GGA-PBEsol run on TiWS3Se (#156) (remark: doubtful: it includes the strain energy of another functional's geometry) finished: ΔE_f = -0.98 eV/atom
LDA run on ScPtSn (#216) finished: volume = 20.8 Å³ per atom [lab value: ScPtSn (P-62c): volume = 19.13 Å³/atom (diffraction)]
mBEEF run on Zr5In (#189) finished: volume = 22.7 Å³ per atom
HSE run on Ra2CdSeO6 (#225), at the lattice parameters of Ra2ZnSeO6 finished: lowest zone-centre optic mode frequency (negative when imaginary) = 108.8 1/cm
r²SCAN run on Ca2NH (calcium nitride hydride) (#166) finished: ΔE_f = -0.95 eV/atom
r²SCAN run on Al2SiS (#122) finished: ΔE_f = -0.45 eV/atom
BLYP run on Y3AlSb4 (#160) finished: volume = 41.0 Å³ per atom
GGA-PBEsol run on CaC2-type barium peroxide, (110)-plane biaxial strain: -1.5% finished: lowest zone-centre optic mode frequency (negative when imaginary) = 145.7 1/cm
r²SCAN run on V2MoRu (Fm-3m) (remark: doubtful) finished: mean carrier speed at the Fermi energy = 3.186 10⁵ m/s
TASK run on In5AlSb3As3 (#156) finished: computed band gap = 0.00 eV
AM05 run on GaAlNAs (#17), (010)-plane biaxial strain: +2% finished: computed band gap = 0.00 eV
N12 run on KCdIrH6 (#216) finished: volume = 10.5 Å³ per atom
r²SCAN run on ordered Mg0.75Zn0.25O (#47), uniaxial strain ε = -2% along [010] finished: unit-cell edge length a = 3.002 angstrom, cell parameter along the b axis = 4.129 angstrom, c = 5.998 angstrom, calculated density = 4.518 g/cm3, average nearest-neighbor distance = 2.065 angstrom, minimum distance from Mg to its nearest neighbors = 2.065 angstrom
DD-r²SCANH run on open-framework silicon (Si24), uniaxial strain ε = -1.6% along [010] finished: computed band gap = 0.99 eV [lab value: unstrained Si (Cmcm): band gap = 1.29 eV (powder, optical absorption edge)]
GGA-PBEsol run on Mo4Pt (#166) finished: mean density of states in a window of roughly ±0.2 eV centred on E_F = 0.812 states/eV per atom, G_H = 101.7 GPa, Hill-averaged Young's modulus = 271.7 GPa, elastic stiffness c11 = 426.5 GPa, elastic stiffness c12 = 244.9 GPa, elastic stiffness c13 = 161.5 GPa
HSE06+D3(BJ) run on In3GaSe3S (#160), shear strain of +4.5% between the [1-100] and [0001] directions finished: computed band gap = 1.23 eV